DFT results

| Compound | Space group | Case | experimental value | Theory | Remark | Result |
|---|---|---|---|---|---|---|
| B2 TiCo | Pm-3m | - | - | PBEsol, at 300 K with vibrations, on the crystal relaxed again in that | - | average volume per atom 12.8 A^3/atom |
| C | Fd-3m | - | bulk modulus 433 GPa (diamond) | r2SCAN0 | - | B_0 479 GPa |
| Mn3Al2Si3O12 | Ia-3d | - | - | PBE0 | - | calculated minimum direct energy gap 6.19 eV |
| ScNi | Pm-3m | - | a = 3.171 Å (polycrystal, X-ray diffraction) | revPBE+D3 | - | lattice parameter along the a axis 3.108 Å |
| Rb5Li6B11O22 | C2 | - | - | HSE06 hybrid DFT | - | calculated band gap 5.99 eV |
| orthorhombic K3SbS4 | - | - | - | HSE06+D3 | - | calculated minimum direct energy gap 3.51 eV |
| NaCl-type YbSe | - | - | - | r2SCAN0 | - | polycrystalline shear modulus G 39.4 GPa; tensile modulus (isotropic) 94.8 GPa; polycrystalline Poisson's ratio ν 0.203; C11 129 GPa; C12 15.0 GPa; C13 15.0 GPa |
| AlB2-type YB2 | P6/mmm | - | - | RPBE | - | formation enthalpy -0.56 eV atom⁻¹ |
| marcasite-type FeSe2 | - | - | bulk modulus 121.6 GPa (marcasite-type orthorhombic, single crystal, 300 K, single-crystal X-ray microdiffraction in diamond anvil cell) | PBE+D3 | - | B_0 131 GPa |
| beta-Ga2O3 | - | - | shear modulus 79.9 GPa (single crystal, resonant ultrasound spectroscopy), Young's modulus 228 GPa (β, single crystal), Poisson's ratio 0.31 (single crystal, resonant ultrasound spectroscopy) | rVV10 | - | polycrystalline shear modulus G 67.3 GPa; tensile modulus (isotropic) 176 GPa; polycrystalline Poisson's ratio ν 0.310; C11 209 GPa; C12 109 GPa; C13 115 GPa |
| NaNO2 | Imm2 | - | a = 3.502, b = 5.379, c = 5.521 Å (30 K, diffraction, on the paper's own axes) | HSEsol | - | lattice parameter along the a axis 3.517 Å; b 5.355 Å; lattice parameter c 5.502 Å |
| UO2 | Fm-3m | - | C44 64 GPa (fluorite, single crystal) | optB88-vdW | - | C33 378 GPa; C44 71.5 GPa; C66 71.5 GPa |
| double perovskite Ba2MgWO6 | - | - | - | DFT-LDA | the highest of several | longitudinal-optical (LO) phonon frequency at the Brillouin zone center 722 cm⁻¹ |
| trigonal CsNO3 | - | - | - | DFT (PBEsol) | - | calculated band gap 3.41 eV |
| BaHo2CuO5 | Pnma | - | - | revPBE+D3 | - | formation enthalpy -2.71 eV atom⁻¹ |
| Ba2V2Te2O11 | P2_1/m | - | volume 16.18 Å³/atom (293 K, diffraction) | PBE+U | - | average volume per atom 17.1 A^3/atom |
| Zr2InC MAX phase | - | - | bulk modulus 127 GPa (211 MAX phase, hexagonal, powder, high-pressure XRD in DAC) | revPBE+D3 | - | B_0 131 GPa |
| CuSe3Br | Pmna | - | - | HSE06 hybrid DFT | - | C33 42.8 GPa; C44 12.0 GPa; C66 5.1 GPa |
| Co3O4 | Fd-3m | - | highest zone-centre phonon 689.6 cm⁻¹ (polycrystal, 295 K, Raman) | r2SCAN+rVV10 | without LO-TO splitting | highest-frequency Γ mode without LO–TO splitting 694 cm⁻¹ |
| LuFeO3 orthoferrite | - | - | - | optB88-vdW | - | formation enthalpy -2.66 eV atom⁻¹ |
| CrB-type PrNi | - | - | formation enthalpy -56.19 kJ/mol, or -0.2912 eV/atom (powder, high-temperature direct synthesis calorimetry) | revPBE+D3 | - | formation enthalpy -0.23 eV atom⁻¹ |
| delta′-LiAl3 | - | - | - | r2SCAN+D4 | - | B_0 72 GPa |
| LuCd4O(BO3)3 | Cm | - | volume 11.77 Å³/atom (293 K, diffraction) | rev-vdW-DF2 | - | average volume per atom 11.9 A^3/atom |
| rock-salt BaS | - | structure relaxed with r2SCAN+rVV10 | band gap 3.78 eV (rock salt, indirect) | an optimally tuned hybrid with spin-orbit coupling | - | calculated band gap 3.88 eV |
| C14 TaMn2 | - | - | volume 13.26 Å³/atom (diffraction) | B3LYP | - | average volume per atom 16.0 A^3/atom |
| Ca2MgSi2O7 | P-421m | - | C11 175 GPa (295 K, piezoelectric resonance), C13 66 GPa (295 K, piezoelectric resonance) | rVV10 | - | polycrystalline shear modulus G 38.3 GPa; tensile modulus (isotropic) 101 GPa; polycrystalline Poisson's ratio ν 0.319; C11 151 GPa; C12 84.1 GPa; C13 52.4 GPa |
| γ-CsPbI3 | - | - | a = 10.434, b = 4.79, c = 17.761 Å (293 K, diffraction, on the paper's own axes) | AM05 | - | lattice parameter along the a axis 9.005 Å; b 12.515 Å; lattice parameter c 8.643 Å |
| LiGaS2 | Pna2_1 | - | a = 6.519, b = 7.872, c = 6.238 Å (diffraction, on the paper's own axes) | revPBE+D3 | - | lattice parameter along the a axis 6.454 Å; b 7.715 Å; lattice parameter c 6.170 Å |
| scheelite-type CaMoO4 | - | - | C33 126.5 GPa (tetragonal, single crystal, 298 K), C44 36.9 GPa (single crystal, 293 K), C66 46.1 GPa (single crystal, 293 K) | BLYP | - | C33 104 GPa; C44 28.6 GPa; C66 34.1 GPa |
| perovskite NaMnF3 | - | - | - | r2SCAN meta-GGA | - | formation enthalpy -2.95 eV atom⁻¹ |
| Al2W3O12 | Pbcn | - | - | B3LYP | - | B_0 75 GPa |
| gamma-Ni31Si12 | - | - | - | r2SCAN+D3 | - | B_0 233 GPa |